Simulation summary

Q: What does HSE06 hybrid DFT give for a neutral H interstitial in Ga5AlAs2Sb4 [Pmm2] (24-atom cell, from the pure elements) (remark: doubtful: it includes the strain energy of another functional's geometry)?
A: The formation enthalpy is 1.72 eV.

Q: What does r2SCAN meta-GGA give for Bi3In4SbSn4 [P3m1]?
A: The DOS within ~0.4 eV of E_F is 0.419 states/eV per atom and the formation energy referenced to the P3m1 phases of InSnSb and InSnBi is 1.960 meV per atom.

Q: What does rVV10 give for a sheet of In2TeS [R3m] (1 layer)?
A: The formation energy per atom is -0.33 eV/atom.

Task: estimate the HSE06 hybrid DFT result for the Heusler CuNi2Sb(110) surface (10.4 Å slab).
Answer: WF 4.70 eV

Q: What does GGA-PBEsol give for the AgMnZn(110) surface [P4/nmm] (3.9 Å slab)?
A: The WF is 4.55 eV.

Q: What does HSE12 give for SrBi2S6 [P-31m]?
A: The calculated band gap E_g is 1.00 eV.

Task: estimate the r2SCAN meta-GGA result for the As3Ba2Ta(100) surface [Cmcm] (12.8 Å slab).
Answer: surface energy per unit area 0.62 J/m²

Experimentally, ZnTe (phase not stated) has an ionisation energy of 5.76 eV (photothreshold).
Task: estimate the HISS result for the zinc telluride(11-20) surface [P6422] (7.1 Å slab).
Answer: ionisation energy 5.42 eV

Q: What does HSE06 hybrid DFT give for the As2MgZr2(100) surface [P4/mbm] (14.6 Å slab) (remark: doubtful: it includes the strain energy of another functional's geometry)?
A: The surface energy per unit area is 1.64 J/m².

Q: What does r2SCAN meta-GGA give for Ti substituting for V in LuVO4 [Cmcm] (1 in 6)?
A: The substitutional energy is 1.44 eV.

Task: estimate the optB88-vdW result for Cu4Lu2O4S3Sc2Se [I4mm].
Answer: calculated band gap E_g 1.39 eV

Q: What does HSE06 hybrid DFT give for a carbon dopant on a phosphorus site (C(P)) (site 1 of 2) in MgO10P2Sb2 [P1] (on 1 of 6 sublattice sites)?
A: The calculated largest gap near E_F is 1.621 eV, the calculated highest occupied to lowest unoccupied eigenvalue gap is 1.161 eV and the net μ_spin per cell is 1 Bohr magnetons.

Q: What does rVV10 give for CoNbTe2 [P3m1] (remark: without LO-TO splitting)?
A: The highest-frequency Γ mode without LO–TO splitting is 282 1/cm.

Q: What does HSE06 hybrid DFT give for the (110) surface of La5Zn4Al [P4/mmm] (10.4 Å film)?
A: The calculated band gap E_g is 0.00 eV.

Task: estimate the r2SCAN+rVV10 result for neutral tungsten on the tellurium site (W(Te)) (site 6 of 7) in SeTe7V3W [R3m] (supercell size: 36 atoms).
Answer: DOS within ~0.4 eV of E_F 0.297 states/eV per atom, spin polarization P close to the Fermi level 20.78 %, net μ_spin per cell 7.459 Bohr magnetons and max. atomic spin moment m_s 1.293 Bohr magnetons

As measured, AgCa (Cmcm) has a volume of 27.22 Å³/atom (diffraction).
Q: What does HISS give for AgCa [Pm-3m]?
A: The cell volume per atom is 26.7 Å³ per atom.

Q: What does BLYP give for Pt2Si2Sn [P63/mmc]?
A: The DOS within ~0.4 eV of E_F is 0.311 states/eV per atom.

Task: estimate the HSE06 hybrid DFT result for an aluminum dopant on a zinc site (Al(Zn)) in CaF5Zn [C2/c] (on 1 of 4 sublattice sites).
Answer: substitutional energy -9.13 eV

Q: What does DFT-LDA give for a hafnium dopant on an antimony site (Hf(Sb)) in Bi2SSb2Te5 [P-1] (on 1 of 6 sublattice sites) (remark: doubtful: it includes the strain energy of another functional's geometry)?
A: The substitutional energy is -1.98 eV.

Q: What does r2SCAN+D3(BJ) give for the Au2BrCs3(101) surface [P4/mmm] (8.0 Å slab)?
A: The E_vac − E_CBM is 1.45 eV.

Q: What does DFT-LDA give for Br4Cl2MnTl2 [I4/mmm]?
A: The net magnetization is 0.33 Bohr magnetons per atom.

Q: What does r2SCAN meta-GGA give for the zinc metasilicate(100) surface [Pnma] (9.8 Å slab)?
A: The E_vac − E_CBM is 3.41 eV.

Q: What does SG4 give for the Al6Au3Sr2(10-10) surface [P-62m] (13.7 Å slab) (remark: doubtful: it includes the strain energy of another functional's geometry)?
A: The surface energy per unit area is 1.05 J/m².

Q: What does GGA-PBEsol give for Na2Se4TaV [P-6m2] (remark: without LO-TO splitting)?
A: The highest-frequency Γ mode without LO–TO splitting is 353 1/cm.